Simulation summary

compound  symmetry  case  functional  remark  result  experimental value
ZnTe(1 1 0) surface  -  17.5-Å-thick slab  MACE-MPA-0+D3(BJ) (machine-learned potential)  -  surface energy σ 0.41 J m-2  surface energy 0.56 J/m² ((110) face, fracture energy, fracture experiments)
delafossite CuRhO2  R-3m  Pd substituting for Rh, 14.3% Pd  DFT-PBEsol  -  lattice parameter along the a axis 3.082 Å; cell length c 16.98 Å; average of the 6 shortest interatomic distances from the doping site 2.097 Å; relative change in mean atomic volume 0.896 %  -
NaLiSrGeS4  I-4  -  DFT-PBEsol  -  mean electronic dielectric constant ε∞ 4.966; directionally averaged long-wavelength refractive index 2.228; ne − no -0.002  -
PbRe2O6  R-3m  Va_O^{0} (site 2 of 3), pure-element reservoirs, 27-atom supercell  DFT-PBE  -  ΔEf 4.71 eV  -
La2Al2I  P63/mmc  La_Al^{0}, pure-element reservoirs, 30-atom supercell  DFT-PBE  doubtful: it includes the strain energy of another functional's geometry  ΔEf 2.97 eV  -
Ru2Pt(0 1 0) surface  Immm  5.7-Å-thick slab  DFT-PBE  -  surface energy σ 2.78 J m-2  -
Au2Cu(0001) surface  P-3m1  6.7-Å-thick slab  EAM (force field)  -  surface energy σ 1.17 J m-2  -
In3As2Sb(1 0 0) surface  Imm2  8.9-Å-thick slab  DFT-PBEsol  -  calculated smallest valence-to-conduction band gap at the same k-point 0.827 eV  -
Co2GaSn(1 1 0) surface  P4/mmm  8.6-Å-thick slab  DFT-PBE  -  work function 4.51 eV  -
PbSnGeTe4  R3m  2D form, 1-layer  rev-vdW-DF2  -  E_form -0.11 eV per atom  -
PtSn4-type IrSn4(1 1 0) surface  -  5.6-Å-thick slab  DFT-PBE  -  mean nearest-neighbour distance 2.670 Å; film thickness (nucleus to nucleus) 3.679 Å; shortest interatomic distance d_min 2.612 Å  -
Mg14AgSb  P-6m2  neutral Mg vacancy (next to 10 Mg and 2 Sb), 32-atom cell  DFT-PBEsol  -  average DOS within approximately ±0.4 eV of the Fermi level 0.422 states/eV per atom  -
AlAs(1 1 0) surface  -  6.0-Å-thick slab  DFT (r2SCAN)  -  calculated E_gap 0.64 eV  bulk AlAs (zincblende, F-43m): band gap 2.23 eV (0 K)
Ta2NbC3(0 1 0) surface  Immm  9.0-Å-thick slab  DFT-PBE  -  average DOS within approximately ±0.2 eV of the Fermi level 0.344 states/eV per atom  -
InGaSe2  P63mc  sheet, 3 layers  HSEsol  doubtful  VBM depth below vacuum 5.68 eV  -
LaFeSi  P4/nmm  La_i^{0}, supercell of 24 atoms  DFT-PBEsol  -  average DOS within approximately ±0.4 eV of the Fermi level 0.723 states/eV per atom  -
BAs  Fmm2  2D form, 3L  DFT-PBE  -  CBM depth below vacuum 4.34 eV  -
SnGe  P4/nmm  B_Ge, 1 out of 16  DFT (r2SCAN)  doubtful: it includes the strain energy of another functional's geometry  substitutional energy 1.22 eV  -
HfCoNiSi2(1 0 0) surface  I-4m2  7.4-Å-thick slab  PET-OMat-S (machine-learned potential)  -  surface energy σ 2.17 J m-2  -
CdCl2  R-3m  sheet, 4 layers  DFT (LDA)  -  CBM depth below vacuum 4.83 eV  -
Sn2GeGa5  P3m1  -  DFT (r2SCAN)  -  average DOS within approximately ±0.4 eV of the Fermi level 0.411 states/eV per atom  -
Hf2NbC3  Immm  -  DFT (r2SCAN)  doubtful: it includes the strain energy of another functional's geometry  E_form -1.04 eV per atom  -
wurtzite SnC(11-20) surface  P63mc  H-capped slab of thickness 5.3 Å  DFT (LDA)  -  slab thickness between the outermost non-H nuclei 3.522 Å; minimum interatomic distance excluding H atoms 2.147 Å  -
GaAl5  C2/m  -  DFT-PBEsol  -  shortest interatomic distance d_min 2.792 Å  -
HfTa3Nb2N6  Cm  -  DFT-PBE  -  calculated E_gap 0.00 eV  -
chalcostibite CuSbS2(1 0 0) surface  -  6.0-Å-thick slab  DFT (r2SCAN)  -  VBM depth below vacuum 5.06 eV  CuSbS2 (Pnma): ionisation energy 4.98 eV (surface cleaned in vacuo, no thermal treatment, Sb- and S-rich surface, XPS)
ilmenite CdSnO3  R-3  -  PBE0  -  calculated E_gap 3.51 eV  band gap 3.07 eV (ilmenite)
Hg2ZnTe3  -  film, in (010) orientation,, ~13 Å thick ({110} of the parent cubic lattice), outermost Te replaced by Se  r2SCAN+D3(BJ)-ATM  -  calculated E_gap 0.73 eV  -
TiBrCl  P4/nmm  (100) surface, 4.4 Å film  DFT (LDA)  -  work function 3.60 eV  -
HfO2  Pca21  Ti substituting for Hf, 1 in 8  DFT-PBEsol  -  lattice parameter along the a axis 5.209 Å; cell length b 4.979 Å; cell length c 5.015 Å; average of the 7 shortest interatomic distances from the doping site 2.076 Å; relative change in mean atomic volume -1.655 %  -
Mo4S3Se2Te3  P3m1  Re_Mo (site 2 of 4), 1 out of 12  PBE+D3(BJ)  -  calculated largest spacing between adjacent energy levels near the Fermi level 0.205 eV; calculated energy gap between occupied and unoccupied states 0.000 eV  -
low cristobalite (SiO2)  -  (0 0 1) facet, 8.8-Å-thick slab  DFT (LDA)  -  calculated smallest valence-to-conduction band gap at the same k-point 3.561 eV  bulk SiO2 (P42/mnm): optical gap 8.75 eV (single crystal, 290 K, optical absorption threshold)